DFT results

ordered CdS₀.₆Se₀.₄ (space group Cm, No. 8) / PBE0 / computed width of the largest electronic gap close to E_F 2.310 eV / computed energy of the lowest unoccupied state relative to the highest occupied state 2.310 eV
ordered GaP₀.₅As₀.₅ (space group C2/m, No. 12), (100) slab, 13.1 Å film / SCAN (remark: doubtful: it includes the strain energy of another functional's geometry) / surface energy 1.14 J/m^2
ordered In₀.₅Ga₀.₅Te (space group R3̄m, No. 166), (112̄0) slab, 8.4 Å film / SCAN / work function Φ 4.72 eV
TiSiO₄ (space group Pmn2₁, No. 31) / PBE+U / conduction-band effective mass 1.19 m_e
VIr, thin film exposing the (110) face, about 8 Å thick / PBE / work function Φ 4.79 eV
TiZrHfN₃ (space group P3m1, No. 156), P_N (next to 3 Hf and 3 Zr), 16.7% P / LDA+SOC / density of electronic states g(E) within roughly 0.4 eV on either side of the Fermi level 0.362 states/eV per atom
CoCu3 (space group R-3m), (11-20) surface, 5.0 Å film / PBEsol / magnetic moment 0.42 μ_B/atom
WP (space group P6₃mc, No. 186), (101̄0) slab, 7.8 Å film / PBEsol / mean nearest-neighbour distance 2.351 Å / slab thickness d between the centres of the outermost atoms 5.094 Å / shortest interatomic distance 2.288 Å
beta-GaS (space group P63/mmc), neutral Ga-on-S antisite, 32-atom cell / LDA (remark: doubtful: the moment doesn't fit the electron count, so bands are partly filled on this k-mesh) / net spin magnetization integrated over the cell 0.555 μB / maximum atom-resolved spin moment 0.172 μB
ordered HgSe₀.₅Te₀.₅ (space group Pmc2₁, No. 26), (110) slab, 11.6 Å film / LDA / IP 5.25 eV
MoGeSi (space group Cmcm, No. 63), (001) slab, 9.3 Å film / SevenNet-0 (machine-learned potential) / surface energy 0.85 J/m^2
TiSi, thin film exposing the (010) face, about 8 Å thick, with W for the outermost Ti / PBEsol / density of electronic states g(E) within roughly 0.2 eV on either side of the Fermi level 0.688 states/eV per atom
MnPS₃ (space group C2/m, No. 12) / LDA (remark: not the ground state) / maximum atom-resolved spin moment 4.013 μB; vs experimental value: ordered moment = 4.43 μB (for Mn, by neutron diffraction)
Al₄ZnPd (space group I422, No. 97) / LDA (remark: doubtful: it includes the strain energy of another functional's geometry) / formation energy from the elements -0.31 eV per atom
Sb₂Se₂Te (space group R3̄m, No. 166), 2D slab, 2 layers / HSEsol / computed band gap 0.69 eV
tetragonal InAgS₂, In_Ag[0], 32-atom cell, from the pure elements / r²SCAN / formation energy E_f 0.97 eV
Mg2Pb3SnS6 (space group P3m1) / HSE06 / computed width of the largest electronic gap close to E_F 0.514 eV / computed energy of the lowest unoccupied state relative to the highest occupied state 0.514 eV
MoW₆ (space group C2/m, No. 12), (110) slab, 4.3 Å film / PBEsol / surface energy 3.63 J/m^2
MgGaInO₄ (space group R3m, No. 160), (112̄0) slab, 6.8 Å film / LDA (remark: doubtful: it includes the strain energy of another functional's geometry) / surface energy 1.46 J/m^2
Hf3CN2 (space group P-3m1), (10-10) surface, 8.4 Å film / PBE / surface energy 2.66 J/m^2
NbTa₂C₂Si (space group I4mm, No. 107), (110) slab, 8.7 Å film / r2SCAN+rVV10 (remark: doubtful: it includes the strain energy of another functional's geometry) / surface energy 1.96 J/m^2
ordered Ga₀.₅Al₀.₅P₀.₇₅As₀.₂₅ (space group Cm, No. 8), (010) slab, 9.8 Å film / LDA (remark: doubtful: it includes the strain energy of another functional's geometry) / surface energy 0.98 J/m^2
Mg5Cd (space group C2/m), (010) surface, 14.3 Å film / PBE / mean nearest-neighbour distance 3.092 Å / slab thickness d between the centres of the outermost atoms 12.62 Å / shortest interatomic distance 3.070 Å
ordered Hf₀.₅Zr₀.₅N (space group P4/mmm, No. 123), substitutional vanadium on the Hf site, 1 in 8 / SevenNet-l3i5 (machine-learned potential) / substitution energy 2.22 eV